Calculated properties

Compound & Symmetry & System & Theory & Volume [Å³/atom] & observed \\
\hline
TiNbMoCo & F-43m & - & BEEF-vdW & 15.1 & - \\
GaAl2BAs4 & Pmm2 & - & WC & 20.4 & - \\
Pd2V & Immm & uniaxial [001] strain of -2.4% & DFT (r2SCAN) & 14.0 & unstrained Pd2V (Immm): volume = 14.18 Å³/atom (diffraction) \\
HgGa2Se4 & P-42m & - & DFT-PBEsol & 25.4 & - \\